Computed values

According to TPSS, intermetallic TiTa5Ru6 (space group P2/m) (at 12 GPa) has a density of states within about 0.4 eV of the Fermi level of 0.583 states/eV per atom.

At the HSE06 level, cubic BaTiO3 (space group Pm-3m) (+3% biaxial strain in the (110) plane) shows a calculated band gap of 2.75 eV. When unstrained BaTiO3 (Pm-3m) is measured, the band gap is 3.41 eV (thermal gap from high-temperature equilibrium conductivity (above 600 C), conductivity minimum vs PO2).

According to LDA, cesium rubidium tin fluoride (CsRbSnF6) (space group P3m1) has a mean electron effective mass of 0.66 electron masses.

At the r2SCAN level, lanthanum ruthenium aluminum oxide (La2RuAlO6) (space group Fm-3m) shows a density of states within about 0.2 eV of the Fermi level of 0.437 states/eV per atom.

According to PBEsol, ordered Ni3Ge0.5Si0.5 (space group P4/mmm) ((001) in-plane biaxial strain of -1.2%) has a volume of 10.5 Å³ per atom.

According to PBEsol, calcium iron oxide (CaFe2O4) (space group Cmcm) (-2% uniaxial strain parallel to [001]) has a density of states within about 0.4 eV of the Fermi level of 0.660 states/eV per atom, a spin polarisation near the Fermi level of -32.02 %, a largest spin moment on one atom of 2.914 μB and a uniaxial stress, positive in tension of -3.167 GPa. Experimentally, unstrained CaFe2O4 (Pnma) has an ordered moment of 4 μB (for Fe, 4.2 K).

According to SevenNet-0 (machine-learned potential), intermetallic CuAl (space group Pm-3m) has a formation energy of -0.19 eV per atom. Experiment gives CuAl (C2/m) a formation enthalpy of -9.8 kcal/mol (298 K).

At the PBEsol level, ordered Cs0.5Rb0.5Ag2I3 (space group Amm2) (ε = +2.4% along [010], all other strain components zero) shows a mean electron effective mass of 0.26 electron masses.

At the PET-OMat-S (machine-learned potential) level, Ni8SiGe3 (space group P-6m2) shows a volume of 11.6 Å³ per atom.

According to LDA (VWN), ordered CoNiSi0.5Ge0.5 (space group P3m1) has a density of states within about 0.2 eV of the Fermi level of 0.761 states/eV per atom and a largest spin moment on one atom of 0.000 μB.

At the PBEsol+D3 level, magnesium sulfide (MgS) (space group P63mc) shows a mean electron effective mass of 0.25 electron masses.

According to PBE+D3(BJ), 4H-SiC has a volume of 10.4 Å³ per atom. When SiC (R3m) is measured, the volume is 10.33 Å³/atom (diffraction).

According to PBE, rocksalt SrTe (-1.2% uniaxial strain parallel to [001]) (remark: without LO-TO splitting) has a highest zone-center phonon frequency of 122 cm⁻¹.

At the PBEsol level, sodium manganese vanadium oxide (Na2Mn3VO8) (space group R-3m) (at 2 GPa) shows a volume of 10.5 Å³ per atom.

According to WC, ordered Mg0.5Zn0.5Lu2Pd (space group R-3m) ((0001) in-plane biaxial strain of +2.4%) has a calculated band gap of 0.00 eV.

At the PBEsol level, brannerite-type MnV2O6 (space group C2/m) shows a net magnetic moment of 0.56 μB per atom.

According to PBEsol, gamma-TiAl has a volume of 15.8 Å³ per atom.

At the r2SCAN level, ordered Ba0.5Sr0.5HfO3 (space group P4/mmm) (remark: doubtful: it includes the strain energy of another functional's geometry) shows a formation energy of -3.72 eV per atom.

According to PBEsol, BaSb2 (space group P21/m) (-1.2% uniaxial strain along [001]) has a longest distance from Sb to its first shell of neighbours of 2.946 Å and a mean transverse strain of 0.352 %.

At the PBE level, indium aluminum arsenide (In2AlAs3) (space group P3m1) (remark: doubtful: the gap is so narrow that the bands may be crossed or inverted) shows a calculated smallest direct gap of 0.051 eV.

At the LAK level, a 2D sheet of In5SbSe9 (remark: doubtful) shows an electron affinity of 4.94 eV.

At the LDA level, SnGe5Si10 (space group P1) shows a calculated smallest direct gap of 0.428 eV.

According to PBEsol, a 2D sheet of zirconium tin telluride (ZrSnTe4) has a work function of 5.24 eV.

According to PBEsol, magnesium titanium tin oxide (Mg2TiSnO6) (space group R3) ((10-10) in-plane biaxial strain of -2.4%) has a calculated smallest direct gap of 3.170 eV.